Computed values

## Ca2TiMnO6 (P4/mmm)
RPBE results
remark: not the ground state
formation energy per atom: -2.62 eV per atom

## Ca<sub>2</sub>O<sub>6</sub>SnTi (P4/mmm, tetragonal)
SevenNet-l3i5 (machine-learned potential) results
average volume per atom: 12.6 Å^3/atom

## Mn<sub>2</sub>OSe (P-4m2, tetragonal), -2% (001) biaxial strain
PET-OMat-S (machine-learned potential) results
strain energy per atom: 0.302 meV per atom
average of the two in-plane principal stresses (tension taken as positive): 0.302 GPa

## tetragonal CuI, -2% [110] uniaxial strain
optB88-vdW results
average volume per atom: 27.0 Å^3/atom
observed: unstrained CuI (F-43m): volume 27.74 Å³/atom (diffraction)

## O<sub>7</sub>ScSi<sub>2</sub>Y (C2/m, monoclinic)
revTPSS results
remark: doubtful: it includes the strain energy of another functional's geometry
formation energy per atom: -3.24 eV per atom

## LiMgAs (F-43m), +1.5% uniaxial strain along [001]
PBE+D2 results
calculated smallest valence-to-conduction band gap at the same k-point: 1.743 eV

## In<sub>2</sub>N<sub>4</sub>ScY (Pmm2, orthorhombic)
PET-OMat-S (machine-learned potential) results
Hill shear modulus: 86.56 GPa
E<sub>VRH</sub>: 219.5 GPa
ν<sub>H</sub>: 0.268
longitudinal wave velocity of the polycrystalline aggregate: 6.408 km/s
isotropic aggregate V<sub>S</sub>: 3.608 km/s
Debye temperature from elastic constants: 507.0 K

## CuInSe<sub>2</sub> (C2/m, monoclinic)
PBE results
calculated energy gap: 0.00 eV
observed: CuInSe2 (I-42d): band gap 1.05 eV (optical absorption)